formula & symmetry & system & theory & remark & result & expt. \\
\hline
AlGa$_{3}$N$_{4}$ & Pm, No. 6 & under biaxial strain of -2.25% in the (001) plane & PBE+D3(BJ) & - & calculated minimum vertical band gap 2.373 eV & AlGa3N4 (alloy, P63mc): band gap 3.95 eV (film, 106 nm, 300 K, spectroscopic ellipsometry) \\
4H-SiC & - & under biaxial strain of +0.5% in the (0001) plane & Tersoff (force field) & - & lowest zone-centre optic mode frequency (negative when imaginary) 233.8 cm-1 & - \\
ZnMg$_{3}$O$_{4}$ & Imm2, No. 44 & uniaxial strain ε = +2% along [100] & rSCAN & - & m$_{e}$* 0.33 mₑ & - \\
Sn$_{2}$LaNaO$_{6}$ & Imm2, No. 44 & - & HSE06@PBE & - & calculated minimum vertical band gap 3.828 eV & - \\
V$_{4}$GeSn$_{3}$ & Cm, No. 8 & - & r2SCAN+rVV10 & - & mean density of states in a window of roughly ±0.2 eV centred on E$_{F}$ 0.839 states/eV per atom & - \\
mackinawite (FeS) & P4/nmm, No. 129 & - & LDA & - & formation energy from the elements -0.8 eV per atom & FeS (pyrrhotite-α): formation enthalpy -100 kJ/mol, or -0.5182 eV/atom (298 K) \\
CoFe$_{3}$B$_{4}$ & Pm, No. 6 & (001)-plane biaxial strain: -2.25%, cell clamped out of plane & PET-OMat-S (machine-learned potential) & - & ΔE vs. the undeformed cell 16.70 meV/atom; mean in-plane stress σ$_{∥}$ (positive = tensile) -15.96 GPa & - \\
GaAl$_{2}$InO$_{6}$ & R3, No. 146 & - & PBE+D3 & doubtful & hole eff. mass (directional harmonic avg.) 1.732 mₑ & - \\
Mo$_{4}$Se$_{5}$Te$_{3}$ & Pm, No. 6 & under biaxial strain of -1.5% in the (001) plane & SevenNet-0+D3(BJ) (machine-learned potential) & - & ΔE vs. the undeformed cell 5.344 meV/atom; mean in-plane stress σ$_{∥}$ (positive = tensile) -2.636 GPa & - \\
VHfO$_{4}$ & Pc, No. 7 & - & GGA-PBEsol & - & magnetic moment 0.2 μB per atom & - \\
TaCsS$_{3}$ & P6$_{3}$mc, No. 186 & - & r²SCAN & - & formation energy from the elements -1.4 eV per atom & - \\
ZrHf$_{2}$SiO$_{8}$ & I$\bar{4}$m2, No. 119 & - & r²SCAN & - & crystal density 6.987 g/cm³; average distance from each atom to its closest neighbor 1.839 angstrom; a-axis lattice constant 6.692 angstrom; lattice parameter c 6.414 angstrom; mean Zr-site bond distance (CN = 4) 1.930 angstrom & - \\